Calculated properties

Measurements on SiO2 (phase not stated) at ambient pressure find a band gap of 9.0 eV (indirect). PBE+D3(BJ) gives SiO$_{2}$ (Ibam) (at 8 GPa) a computed VBM–CBM gap of 5.02 eV.
PET-MAD-S 1.6 (machine-learned potential) gives MgZn2S2Se (Imm2) a G$_{H}$ of 27.43 GPa, a Young's modulus (Voigt–Reuss–Hill average) of 72.03 GPa, a polycrystalline Poisson's ratio ν (Hill average) of 0.313, a longitudinal sound speed in the polycrystalline material of 5.135 km/s, a transverse elastic wave velocity in the polycrystal of 2.680 km/s and a Debye temperature from elastic wave velocities of 320.5 K.
DFT-PBE gives Ag$_{2}$ScAlO$_{4}$ (P$\bar{3}$m1) a bulk modulus B$_{0}$ of 134 GPa.
mBJ predicts that Ag$_{2}$CO$_{3}$ (P6$_{3}$/mmc) (remark: doubtful) has a directional harmonic mean hole mass ⟨1/m$_{h}$*⟩⁻¹ of 1.927 m₀.
DFT (LDA) predicts that NbPI (P$\bar{6}$m2) (at 1 GPa) has a computed VBM–CBM gap of 0.00 eV.
DFT-PBE predicts that Na$_{2}$HCl (R$\bar{3}$m) (-1% (10$\bar{1}$0) biaxial strain) has a lowest optical phonon frequency at Γ (imaginary shown as negative) of 123.7 cm⁻¹, a mean electronic dielectric constant ε$_{∞}$ of 2.768 and an orientationally averaged refractive index in the long-wavelength limit of 1.664.
optB86b-vdW predicts that rutile PtO$_{2}$ has an electronic density of states at the Fermi level N(E$_{F}$) of 0.501 states/eV per atom.
DFT-r2SCAN predicts that K$_{2}$MnNiF$_{6}$ (R3m) has a maximum site-projected spin moment of 4.580 μ_B.
As measured, CdS (F-43m) has a highest zone-centre phonon of 246 cm⁻¹ (film, 4.1 nm, 100 K, in situ resonant Raman). PET-OMat-S (machine-learned potential) predicts that CdS (P6$_{3}$mc) (cell parameters taken from CdSe) (remark: without LO-TO splitting) has a highest phonon wavenumber at q = 0 (without LO–TO splitting) of 232 cm⁻¹.
SevenNet-0 (machine-learned potential) predicts that KPb$_{2}$ (Fd$\bar{3}$m) (remark: without LO-TO splitting) has a highest phonon wavenumber at q = 0 (without LO–TO splitting) of 78 cm⁻¹.
DFT-PBE gives HfZr$_{2}$TiO$_{8}$ (Pm) (+2.4% strain applied along the [100] axis) a directional harmonic mean hole mass ⟨1/m$_{h}$*⟩⁻¹ of 2.866 m₀, a strain energy E$_{s}$ of 2.146 meV per atom and a uniaxial tensile stress (negative in compression) of 1.454 GPa.
DFT-PBEsol predicts that delta-AuSn (P63/mmc) (-2% uniaxial strain along [11-20]) (remark: without LO-TO splitting) has a highest phonon wavenumber at q = 0 (without LO–TO splitting) of 160 cm⁻¹.
DFT-PBEsol predicts that Pd2Au2In3Sn (Amm2) has a DOS within ~0.4 eV of E$_{F}$ of 0.343 states/eV per atom.
PET-OMat-S (machine-learned potential) gives Fe$_{2}$CoPd (P4/mmm) a G$_{H}$ of 55.86 GPa, a Young's modulus (Voigt–Reuss–Hill average) of 148.7 GPa, an elastic stiffness constant C$_{11}$ of 188.3 GPa, an elastic stiffness constant C$_{12}$ of 93.87 GPa, an elastic stiffness constant C$_{13}$ of 152.5 GPa and an elastic stiffness constant C$_{33}$ of 218.4 GPa.
DFT-PBEsol gives LiAg2CuSe2 (P-6m2) an atomic volume of 16.3 Å3/atom.
Experimentally, CaSnO3 (Pm-3m) at ambient pressure has a volume of 10.97 Å³/atom (diffraction). rigid-ion Morse (force field) gives cubic perovskite CaSnO$_{3}$ (Pm$\bar{3}$m) (at 1.5 GPa) an atomic volume of 12.8 Å3/atom.
DFT-PBE gives wurtzite MgTe (+0.75% (0001) biaxial strain) a lowest optical phonon frequency at Γ (imaginary shown as negative) of 39.88 cm⁻¹.
DFT-HSE06 gives a 2D form of B$_{2}$PN a computed smallest valence-to-conduction band gap at the same k-point of 2.875 eV.
DFT-PBEsol predicts that a 2D form of Ga$_{4}$SeS$_{3}$ (in-plane uniaxial ε = +1.6%, ⊥ shortest lattice translation) (remark: doubtful) has an E$_{vac}$ − E$_{CBM}$ of 3.91 eV.
PET-MAD-S 1.6 (machine-learned potential) gives B3As2Sb (Imm2) a bulk modulus B$_{0}$ of 123 GPa.
rigid-ion Morse (force field) predicts that SnSiO4 (Cmmm) (at 8 GPa) has an atomic volume of 9.8 Å3/atom.
Measurements on Al0.75Ga0.25N (alloy, wurtzite, P63mc) find a band gap of 5.25 eV (film, 300 K, deep-UV photoluminescence). revPBE gives GaAl$_{3}$N$_{4}$ (P$\bar{4}$3m) (-2% (001) biaxial strain) a computed smallest valence-to-conduction band gap at the same k-point of 3.411 eV.
DFT-PBEsol predicts that GaAlAs2 (R3m) (-2.4% biaxial strain in the (0001) plane) has a lowest optical phonon frequency at Γ (imaginary shown as negative) of 52.72 cm⁻¹.
DFT-PBE gives CoNi6Cu (P4/mmm) (-0.8% uniaxial strain along [001]) a magnetic moment of 0.65 μB per atom.
rev-vdW-DF2 predicts that Cd$_{3}$ZnTe$_{4}$ (P3m1) (remark: without LO-TO splitting) has a highest phonon wavenumber at q = 0 (without LO–TO splitting) of 169 cm⁻¹.
DFT-PBEsol gives a 2D form of ZrTiSnS$_{6}$ an E$_{vac}$ − E$_{CBM}$ of 5.62 eV.
DFT-PBEsol predicts that Cd2ZnTe3 (I-4m2) (-3% uniaxial strain along [001]) (remark: without LO-TO splitting) has a highest phonon wavenumber at q = 0 (without LO–TO splitting) of 175 cm⁻¹.
HSE06@PBE gives a 2D form of CdSn$_{3}$O$_{4}$ (in-plane uniaxial ε = +1%, ⊥ shortest lattice translation) (remark: doubtful) an E$_{vac}$ − E$_{CBM}$ of 2.48 eV.
SevenNet-0 (machine-learned potential) gives CrRh$_{3}$ (Pm$\bar{3}$m) an atomic volume of 13.8 Å3/atom.
DFT (LDA) gives ScGaO$_{3}$ (R32) (at 16 GPa) a computed VBM–CBM gap of 4.03 eV.
DFT-PBE predicts that MgCd2Te3 (Cmc21) has a computed smallest valence-to-conduction band gap at the same k-point of 1.234 eV.
DFT-PBE gives Ru$_{2}$Co$_{4}$NiPt (P2/m) (-1.5% (010) biaxial strain) an atomic volume of 12.2 Å3/atom.